Computed values

When cubic Laves phase SrPd2 [Fd-3m] is calculated with DFT-PBEsol, the electronic DOS in a window of about ±0.4 eV centered on the Fermi energy is 0.452 states/eV per atom.
We ran DFT-r2SCAN on the (11-20) surface of ThAl2 [P6/mmm] (4.4 Å film) and found that its γ_surf is 1.5 J m-2.
We ran r2SCAN+D3(BJ) on a sheet of WMoS4 [Cm] (1 layer) and found that its CBM depth below vacuum is 4.2 eV.
We ran PBE+U+D3(BJ) on a Na3Cu2F5(110) slab [I4/mmm] (9.5 Å film) and found that its CBM depth below vacuum is 3.3 eV.
We ran DFT-PBEsol on a neutral O vacancy (site 1 of 3) in Sn3GeO8 [C2/m] (36-atom cell, from the pure elements) and found that its formation enthalpy is 4.1 eV.
We ran MACE-MPA-0 (machine-learned potential) on an InGaAlP3(11-20) slab [P3m1] (8.0 Å film) and found that its γ_surf is 0.6 J m-2.
When V substituting for Nb (next to 4 S and 2 Se) in NbWSSe3 [Pmm2] (1 in 4) is calculated with r2SCAN+rVV10 (remark: doubtful: the cells may differ in a second way, such as a distortion that only some of them made, so their differences needn't come from the stated change), the substitution energy is 0.8 eV.
When Na3SbSe3S [R3m] is calculated with PET-OMat-S (machine-learned potential), the GH is 6.96 GPa, the Young's modulus E in the Hill approximation is 18.45 GPa, the highest zone-center phonon frequency of the computed cell is 356.7 1/cm, the enthalpy of mixing ΔH_mix from the I-43m end members Na3SbS4 and Na3SbSe4 is -2.420 meV/atom, the Poisson's ratio from the Hill-averaged bulk and shear moduli is 0.324 and the polycrystalline longitudinal sound velocity is 2.726 km s⁻¹.
When a NaMgF3(001) slab [Pnma] (8.0 Å film) is calculated with PBEsol+D3(BJ), the calculated bandgap energy is 5.9 eV.
When In6Ga6P9Sb2As [Pm] is calculated with DFT (LDA) (remark: doubtful: it includes the strain energy of another functional's geometry), the formation energy per atom is -0.2 eV atom⁻¹.
When Cu2O (Pn-3m) is measured, the bulk modulus is 111.96 GPa (298 K, adiabatic). We ran DFT-PBE on Cu2O [Pn-3m] and found that its K0 is 112 GPa.
We ran PBE+D3(BJ) on the (100) surface of Al5P4As [I-4] (4.4 Å film) and found that its CBM depth below vacuum is 5.0 eV.
As measured, ZnS (phase not stated) has an electron affinity of 3.9 eV (300 K). We ran DFT-PBE on the (11-20) surface of wurtzite ZnS [P63mc] (5.8 Å film) and found that its CBM depth below vacuum is 3.5 eV.
Experiment gives InGaP2 (R3m) a band gap of 1.85 eV (CuPt-ordered, 298 K, ordered alloy, smallest gap observed). When CuPt-ordered InGaP2 is calculated with LAK, the calculated largest eigenvalue gap in the neighborhood of the Fermi level is 1.598 eV and the calculated highest occupied to lowest unoccupied eigenvalue gap is 1.598 eV.
We ran DFT (LDA) on HfZrTi2Ge2Si6 [C2] and found that its electronic DOS in a window of about ±0.4 eV centered on the Fermi energy is 0.368 states/eV per atom.
We ran r2SCAN+rVV10 on a two-dimensional crystal of α-Hg2MoO4 [C2/c] (1 layer) and found that its hole conductivity effective mass (directional harmonic mean) is 0.806 m_e.
When HfSnSe4 [P2/m] is calculated with DFT-PBE, the calculated bandgap energy is 0.0 eV.
When a MnP-type PtSi(010) slab (3.6 Å film) is calculated with DFT-r2SCAN, the electronic DOS in a window of about ±0.4 eV centered on the Fermi energy is 0.530 states/eV per atom.
When the (110) surface of zinc-blende AlP [F-43m] (3.9 Å film) is calculated with DFT-PBE, the γ_surf is 0.7 J m-2.
We ran HSE03 on the neutral indium vacancy (V_In) (site 1 of 2) in Y3ScIn4Al4N12 [P3m1] (24-atom cell) and found that its calculated largest eigenvalue gap in the neighborhood of the Fermi level is 1.815 eV, its calculated highest occupied to lowest unoccupied eigenvalue gap is 0.000 eV and its maximum local spin moment is 0.351 Bohr magnetons.
We ran DFT-r2SCAN on CsRbPtI6 [F-43m] and found that its formation energy per atom is -1.1 eV atom⁻¹.
When TiSnO4 [P21/c] is calculated with DFT-PBE, the mean separation ⟨d⟩ between tin and its 6 closest neighbors is 2.111 angstrom and the mean separation ⟨d⟩ between titanium and its 6 closest neighbors is 2.004 angstrom.
When TiCoGe [P-62m] is calculated with DFT-r2SCAN, the electronic DOS in a window of about ±0.4 eV centered on the Fermi energy is 0.653 states/eV per atom, the spin polarization around the Fermi energy is 0.02 % and the maximum local spin moment is 0.804 Bohr magnetons.
Measurements on TiO2 (P42/mnm) find a volume of 10.41 Å³/atom (diffraction). When TiO2 [P3221] is calculated with rigid-ion Morse (force field), the atomic volume is 19 Å³ per atom.